| Formula | Space group | System | Functional | Remark | Atomic volume [Å³ per atom] | experimental value |
|---|---|---|---|---|---|---|
| Li2MgBr4 | Cmmm | -0.8% uniaxial strain along [010] | PBEsol | - | 23 | - |
| C$_{6}$H$_{6}$GaIO$_{2}$ | P$\bar{1}$, no. 2 | - | r2SCAN+D3(BJ) | - | 12 | - |
| La$_{2}$Sn$_{2}$O$_{7}$ | Fd$\bar{3}$m, no. 227 | - | r2SCAN | - | 14 | - |
| C$_{6}$Cl$_{4}$S$_{4}$ | P2$_{1}$/c, no. 14 | +2.4% uniaxial strain along [001] | rVV10 | - | 20 | - |
| MnCo$_{3}$Fe$_{2}$Ni$_{2}$ | P$\bar{4}$m2, no. 115 | - | LDA | not the ground state; doubtful | 10 | - |
| Ba$_{3}$Zn$_{2}$Pb$_{2}$Si$_{2}$ | Cm, no. 8 | - | BEEF-vdW | - | 32 | - |
| U$_{2}$N$_{2}$Te | P$\bar{3}$m1, no. 164 | - | MACE-MPA-0 (machine-learned potential) | - | 19 | U2N2Te (I4/mmm): volume = 19.73 Å³/atom (diffraction) |
| AgAl$_{2}$S$_{4}$ | P$\bar{4}$2m, no. 111 | - | r2SCAN | - | 22 | - |
| Hf$_{3}$Co$_{2}$Ru$_{2}$Si$_{5}$ | Pmm2, no. 25 | - | PBEsol | - | 16 | - |
| Y$_{4}$PAsSb$_{2}$ | P2/m, no. 10 | - | PET-OMAD-S (machine-learned potential) | - | 26 | - |
| La$_{2}$HfRh$_{4}$Si$_{3}$ | P$\bar{4}$m2, no. 115 | - | r2SCAN | - | 18 | - |
| Ir3AgCu2Al2 | Pmmm | - | LDA | - | 13 | - |
| GdSc2ZnN | P4/mmm | - | HSE06 | - | 19 | - |
| MgSn$_{5}$S$_{6}$ | C2/m, no. 12 | - | r2SCAN | - | 24 | - |
| Ta$_{5}$Mo | P$\bar{3}$m1, no. 164 | - | BEEF-vdW | - | 18 | - |
| Ba$_{2}$Ca$_{2}$Hg$_{2}$AsPBi$_{2}$ | Cm, no. 8 | - | SOGGA | - | 30 | - |